Fe₂MoB₄ in No. 71 (under uniaxial strain of +0.75% in the [001] direction) was studied in LDA (VWN), where its net magnetization equals 0.19 μ_B/atom.
NiVSi in No. 216 was studied in r²SCAN, where its net magnetization equals 0.33 μ_B/atom.
Cr3Fe3Ga2C2 in P-4m2 was studied in GGA-PBE, where its net magnetization equals 0.74 μ_B/atom.
Within GGA-PBEsol, FePt2Ni9 in P4/mmm (-2% uniaxial strain along [001]) is found to have a net magnetization of 0.79 μ_B/atom.
Within optB88-vdW, MnZnTe₂ in No. 47 (biaxially strained by +1.5% in the (010) plane) is found to have a net magnetization of 0.00 μ_B/atom.
AuAgTi₆ in No. 139 was studied in r²SCAN (remark: doubtful), where its net magnetization equals 0.58 μ_B/atom.
Ag2NiCr3O8 in R-3m was studied in r²SCAN, where its net magnetization equals 0.57 μ_B/atom.
Within r²SCAN, V₂CoPb₂O₈ in No. 11 is found to have a net magnetization of 0.00 μ_B/atom.
NiCoMnFe in No. 47 was studied in GGA-PBE, where its net magnetization equals 2.16 μ_B/atom. In experiments on NiCoMnFe (fcc, Fm-3m), the saturation moment per atom is 0.19 μB (as-cast, not at 0 K).
SnPdRhMn in No. 216 (external pressure of 15 GPa) was studied in GGA-PBE, where its net magnetization equals 1.02 μ_B/atom.
Re2SeTe3 in P3m1 was studied in DFT-LDA, where its net magnetization equals 0.00 μ_B/atom.
Within r²SCAN+D3(BJ), SnAuSm in No. 186 is found to have a net magnetization of 1.83 μ_B/atom.
MnI3O9 in P21 was studied in PBE+U, where its net magnetization equals 0.31 μ_B/atom.
Within HSE, Ni2P2S3Se3 in R3 is found to have a net magnetization of 0.00 μ_B/atom.
Ni₅Hf in No. 216 (under uniaxial strain of -1.5% in the [110] direction) was studied in GGA-PBE (remark: doubtful), where its net magnetization equals 0.07 μ_B/atom.
MnBaSb₂ in No. 139 (external pressure of 4 GPa) was studied in PBE+U, where its net magnetization equals 0.00 μ_B/atom.
VNCl in Cmmm (at 6 GPa) was studied in HSEsol, where its net magnetization equals 0.22 μ_B/atom.
CoRu in No. 166 was studied in SCAN (remark: not the ground state; doubtful), where its net magnetization equals 1.15 μ_B/atom.
Bi2CoAlO6 in P4/mmm was studied in GGA-PBE (remark: doubtful), where its net magnetization equals 0.01 μ_B/atom.
MgHgPtGd in No. 216 was studied in r²SCAN, where its net magnetization equals 1.82 μ_B/atom.
Within optB88-vdW, AuFeV2O7 in C2 is found to have a net magnetization of 0.45 μ_B/atom.
kalininite (zinc thiochromite) was studied in GGA-PBE, where its net magnetization equals 0.86 μ_B/atom. As measured, it has a saturation moment per atom of 0.8571 μB (single crystal, in a saturating field, 1.5 K, pulsed-field magnetisation).
Within PBE+D3(BJ), MoVSe₄ in No. 187 is found to have a net magnetization of 0.14 μ_B/atom.
Within TPSS, Co₉NbTaTi in No. 38 is found to have a net magnetization of 0.49 μ_B/atom.